Computed values

r2SCAN-L run on orthorhombic Cu₄Ru₁₂Ti₁₅Ta in Fmmm finished: density of states within about 0.4 eV of the Fermi level = 0.584 states/eV per atom
HSE06 run on cubic BiAg₄Sb in F-43m, silicon substituting for bismuth, 1 out of 4 (remark: doubtful: it includes the strain energy of another functional's geometry) finished: substitution energy = 1.1 eV
PBEsol run on tetragonal Pb₄GeSe₅ in I4 finished: calculated band gap = 0.4 eV [lab value: Pb4GeSe5 (alloy, Fm-3m): band gap 0.35 eV (300 K)]
r2SCAN run on monoclinic CuNiZr₂(010) slab in P2₁/m, thickness t = 8.3 Å finished: surface energy = 2.0 J/m²
HSE06+D3(BJ) run on ZrCl2Br2 in P2/c finished: volume = 29 Å³ per atom
r2SCAN run on orthorhombic CoPSe in Pca2₁, sulfur substituting for phosphorus, 1 out of 8 finished: substitution energy = 0.6 eV
r2SCAN run on monoclinic Sn₅CdTe₂S₄ in C2/m finished: volume = 27 Å³ per atom
PBEsol run on tetragonal Ni₄Ti₃As₄ in I-42m, neutral antisite nickel on the titanium sublattice (site 2 of 2), 33 atoms per supercell, pure elements as reference finished: formation energy = 3.4 eV
HSE06 run on orthorhombic Pt₂Ta(001) slab in Cmcm, thickness t = 4.7 Å finished: work function = 4.8 eV
HSE06 run on Co₅Ru₂, (0001) slab, around 14 Å thick, {111} surface in the parent cubic setting, substitutional Fe on the outermost Ru sites finished: net magnetic moment = 2.3 μB per atom
r2SCAN+rVV10 run on orthorhombic MgCaGe(001) slab in Pnma, thickness t = 12.4 Å finished: electron affinity = 2.4 eV
PBEsol run on cubic ordered Sc₀.₇₅Al₀.₂₅N in P-43m finished: elastic Debye temperature = 537.8 K
r2SCAN run on tetragonal Nb₄O₅ in P4₂/nmc, lutetium substituting for niobium, 1 out of 16 finished: substitution energy = -1.4 eV
PBEsol run on tetragonal Ir₇Fe in I4/mmm, platinum substituting for iron, 1 out of 4 finished: density of states within about 0.4 eV of the Fermi level = 0.979 states/eV per atom, spin polarisation near the Fermi level = 3.37 %, largest spin moment on one atom = 2.628 μB
HSE06 run on tetragonal In₅ZnRh₂ in P4₂/m finished: density of states within about 0.4 eV of the Fermi level = 0.276 states/eV per atom
PET-OMat-S (machine-learned potential) run on rhombohedral Zn₆Ir₂Mg in R-3m finished: shear modulus (Hill average) = 58.83 GPa, Young's modulus (Hill average) = 153.1 GPa, elastic constant C11 = 220.4 GPa, elastic constant C12 = 105.1 GPa, elastic constant C13 = 65.09 GPa, elastic constant C33 = 244.7 GPa
optB88-vdW run on SrRu2BGe2 in P4/mmm finished: density of states within about 0.4 eV of the Fermi level = 0.423 states/eV per atom
r2SCAN run on trigonal BiIn₂NiPd in P3m1, neutral antisite indium on the palladium sublattice, supercell of 30 atoms finished: density of states within about 0.4 eV of the Fermi level = 0.446 states/eV per atom
TM run on CdHg2Zn3S6 in P3m1, neutral Hg vacancy (site 1 of 2), 48-atom cell, from the pure elements (remark: doubtful: it includes the strain energy of another functional's geometry) finished: formation energy = 1.8 eV
LDA run on tetragonal Al₃AuRu₂(110) slab in P4/mmm, thickness t = 6.5 Å (remark: doubtful: it includes the strain energy of another functional's geometry) finished: surface energy = 2.1 J/m²
r2SCAN run on tetragonal IrRu₂Si₃ in P4/mmm, neutral iridium vacancy, supercell of 24 atoms finished: density of states within about 0.4 eV of the Fermi level = 0.231 states/eV per atom
HSE06 run on YScN2 in P2/m, P substituting for N (site 2 of 4), 1 in 12 finished: substitution energy = 2.3 eV
r2SCAN run on La2Rh in R-3m, (11-20) surface, 8.5 Å film finished: work function = 2.9 eV
PBEsol run on tetragonal ordered CdGe₀.₅Si₀.₅P₂ in I-4 finished: bulk modulus = 78 GPa
PBEsol run on FePd4Co4 in C2/m finished: mean distance from Co to its 12 nearest neighbours = 2.598 Å
HSE06 run on Sr2OTe in Cmcm, (010) surface, 14.6 Å film finished: surface energy = 0.5 J/m²
r2SCAN run on tetragonal Co₂B in I4/mcm finished: density of states within about 0.2 eV of the Fermi level = 0.535 states/eV per atom, spin polarisation near the Fermi level = -56.96 %, largest spin moment on one atom = 1.378 μB [lab value: ordered moment 0.76 μB (tetragonal I4/mcm, for Co, magnetization)]
AM05 run on cubic Al₄LuLa₃O₁₂ in Im-3m (remark: doubtful: it includes the strain energy of another functional's geometry) finished: energy of mixing from LaAlO3 and LuAlO3 in the Pm-3m structure = 3.885 meV/atom
PBEsol run on hexagonal ordered W₀.₂₅Mo₀.₇₅Ru in P-6m2 finished: bulk modulus = 308 GPa
PET-OMat-S (machine-learned potential) run on hexagonal Sc₅Si₃ in P6₃/mcm, magnesium substituting for scandium (15-fold site), 1 out of 20 finished: substitution energy = 1.0 eV
r2SCAN run on Sc5In3N8 in P4mm, Pb substituting for In (site 2 of 3), 16.7% Pb finished: lattice constant a = 3.233 Å, lattice constant c = 18.47 Å, mean distance from the doped site to its 6 nearest neighbours = 2.363 Å, change in volume per atom = 1.678 %
BLYP run on trigonal In₂AuPd(10-10) slab in P-3m1, thickness t = 3.6 Å (remark: doubtful) finished: density of states within about 0.2 eV of the Fermi level = 0.542 states/eV per atom